Crystal & Space group & Case & Functional & Remark & Result & experiment \\
\hline
tetragonal GeS2 & I-42d, no. 122 & - & GGA-PBEsol & - & directionally averaged hole effective mass (harmonic mean) 0.573 m0 & - \\
Be12Co & I4/mmm, no. 139 & ε_biax = -1.5% in the (001) plane & WC & - & calculated band gap 0.00 eV & - \\
C54 TiSi2 & Fddd, no. 70 & pressure: 16 GPa & r²SCAN & - & electronic density of states near the Fermi level (within about 0.2 eV) 0.317 states/eV per atom & - \\
PdPb2Zn & Pmm2, no. 25 & - & revPBE & doubtful & avg. Fermi velocity vF 7.801 10⁵ m/s & - \\
rock-salt GeTe & - & pressure: 2 GPa & GGA-PBEsol & - & volume 24.8 Å³ per atom & GeTe (Fm-3m) at ambient pressure: volume 27.27 Å³/atom (diffraction) \\
Li2CdSiS4 & I-4, no. 82 & - & r²SCAN & - & volume 20.9 Å³ per atom & - \\
2H-WS2 & - & - & rev-vdW-DF2 & - & calculated band gap 0.96 eV & band gap 1.4 eV (indirect, bulk) \\
GaAlN2 & Cm & - & HSE06@PBE & - & calculated Eg (direct) 4.034 eV & - \\
ZrTiO4 & I-4m2, no. 119 & ε_biax = -1% in the (001) plane & GGA-PBEsol & - & a-axis length 3.847 Å; cell parameter along the c axis 10.28 Å; mass density 4.435 g/cm^3; mean nearest-neighbour distance 1.974 Å; shortest Ti–neighbor distance in the first coordination shell 1.962 Å; longest Ti bond length in the first coordination shell 1.974 Å & unstrained ZrTiO4 (orthorhombic, Pbcn): density 5.06 g/cm³ \\
GeSi5 & I-4m2, no. 119 & ε_biax = -1.5% in the (110) plane & Tersoff (force field) & - & wavenumber of the lowest-lying optical phonon at the Brillouin zone centre (negative if imaginary) 165.1 cm^-1 & - \\
TiTaNbC3 & I4mm, no. 107 & - & GGA-PBEsol & - & electronic density of states near the Fermi level (within about 0.2 eV) 0.322 states/eV per atom & - \\
CdZnSe2 & P3m1, no. 156 & - & PW91 & - & directionally averaged hole effective mass (harmonic mean) 0.214 m0 & - \\